We ran PBE+D3 on Al2 As3 Ga1 in P3m1, #156 and found that its mean atomic volume is 23.2 Å3/atom.
We ran MACE-MPA-0 (machine-learned potential) on In1 N6 Sc4 Y1 in Pm, #6 and found that its mean atomic volume is 12.3 Å3/atom.
When Al2 P1 Sb1 in P-4m2, #115 (-1.2% uniaxial strain parallel to [100]) is calculated with rev-vdW-DF2, the mean atomic volume is 25.0 Å3/atom.
We ran revPBE on K1 Nb1 S3 in R3m, #160 and found that its mean atomic volume is 25.1 Å3/atom.
We ran GGA-PBEsol on C3 Ge1 Sn2 in C2/m, #12 and found that its mean atomic volume is 14.8 Å3/atom.
When CaCu2O4 in I41/a (-3% biaxial strain in the (001) plane) is calculated with r²SCAN, the mean atomic volume is 10.5 Å3/atom.
We ran PET-OMat-S+D3(BJ) (machine-learned potential) on Sb2Se3 in Pnma (-1.5% biaxial strain in the (100) plane) and found that its mean atomic volume is 26.0 Å3/atom. When unstrained Sb2Se3 (Pnma) is measured, the volume is 27.09 Å³/atom (diffraction).
When ST12 C is calculated with non-SCC DFTB (tight binding), the mean atomic volume is 5.7 Å3/atom. As measured, C (Fd-3m) has a volume of 5.67 Å³/atom (323 K, diffraction).
When In1 La2 O6 Sc1 in P2<sub>1</sub>/c, #14 (+1.2% (001) biaxial strain) is calculated with GGA-PBEsol, the mean atomic volume is 13.7 Å3/atom.
When BaSrZrTiO6 in Pmmm (at 8 GPa) is calculated with GGA-PBE, the mean atomic volume is 13.1 Å3/atom.
When O3 Sr1 Zr1 in P4mm, #99 is calculated with GGA-PBEsol, the mean atomic volume is 14.1 Å3/atom. Experiment gives O3 Sr1 Zr1 (Pnma) a volume of 13.79 Å³/atom (diffraction).
When rutile ZnF2 in P42/mnm is calculated with GGA-PBEsol (remark: doubtful), the mean atomic volume is 11.7 Å3/atom. Experiment gives it a volume of 11.55 Å³/atom (diffraction).
We ran PBE+D3(BJ) on Hf1 Mo1 S4 in Pm, #6 and found that its mean atomic volume is 18.8 Å3/atom.
We ran GGA-PBEsol on CsCl-type MgY and found that its mean atomic volume is 26.5 Å3/atom. As measured, MgY (Pm-3m) has a volume of 27.37 Å³/atom (diffraction).
When O9 Pb3 Ti2 Zr1 in P4mm, #99 (+0.75% (001) biaxial strain) is calculated with GGA-PBE, the mean atomic volume is 14.2 Å3/atom.
When Co1 P1 Ta1 in Pnma, #62 is calculated with GGA-PBE, the mean atomic volume is 12.7 Å3/atom.
When N2 Si1 Zn1 in R3m, #160 (P = 5 GPa) is calculated with GGA-PBEsol, the mean atomic volume is 10.2 Å3/atom.
When Al1 Cu1 Sn1 in I4mm, #107 is calculated with GGA-PBE, the mean atomic volume is 18.5 Å3/atom.
We ran GGA-PBE on D022 NbPd3 in I4/mmm (+1.2% biaxial strain in the (100) plane) and found that its mean atomic volume is 15.8 Å3/atom. When unstrained NbPd3 (I4/mmm) is measured, the volume is 15.01 Å³/atom (diffraction).
We ran PBE+U on F7 Fe1 Na2 V1 in Ima2, #46 and found that its mean atomic volume is 13.8 Å3/atom. In the lab, F7 Fe1 Na2 V1 (C2/c) shows a volume of 13.06 Å³/atom (diffraction).
We ran PET-OMat-S (machine-learned potential) on Au1 Co4 Ga1 S8 in F-43m, #216 and found that its mean atomic volume is 16.3 Å3/atom.
When Al3 Cu1 Er2 in R-3m, #166 (-0.8% uniaxial strain parallel to [0001]) is calculated with DFT-LDA, the mean atomic volume is 17.9 Å3/atom.
When half-Heusler LiMgP (+1% uniaxial strain parallel to [110]) is calculated with PET-OMat-S (machine-learned potential), the mean atomic volume is 18.2 Å3/atom.
When Li1 Sb2 Sn1 Tl1 in P-4m2, #115 is calculated with PET-OMat-S (machine-learned potential), the mean atomic volume is 36.4 Å3/atom.
When W7Co in C2/m is calculated with GGA-PBEsol (remark: not the ground state), the mean atomic volume is 15.2 Å3/atom.
When ZnSn5Se6 in Cmm2 is calculated with DFT-LDA, the mean atomic volume is 24.9 Å3/atom.
We ran GGA-PBEsol on Co2 Ni2 Sr3 Zr3 in Cm, #8 (-0.5% (100) biaxial strain) and found that its mean atomic volume is 22.7 Å3/atom.
When Mo<sub>6</sub>Co<sub>7</sub> μ phase (+0.8% (0001) biaxial strain) is calculated with SevenNet-l3i5 (machine-learned potential), the mean atomic volume is 12.9 Å3/atom. In experiments on unstrained Mo6Co7 (R-3m), the volume is 12.90 Å³/atom (diffraction).
We ran GGA-PBE on Nb1 Si6 W2 in C222, #21 and found that its mean atomic volume is 13.9 Å3/atom.
When CuC5N3H4S in P21 is calculated with CHGNet 0.3.0+D3(BJ) (machine-learned potential), the mean atomic volume is 10.5 Å3/atom. Measurements on it find a volume of 12.08 Å³/atom (293 K, diffraction).
When O2 Si1 in I4<sub>1</sub>/amd, #141 is calculated with PBE+D3, the mean atomic volume is 8.8 Å3/atom. Measurements on O2 Si1 (P3121) find a volume of 12.56 Å³/atom (diffraction).
We ran rigid-ion Morse (force field) on ZrO2 in Pca21 (+2.25% uniaxial strain along [001]) and found that its mean atomic volume is 11.6 Å3/atom. Measurements on unstrained ZrO2 (Pca21) find a volume of 11.28 Å³/atom (diffraction).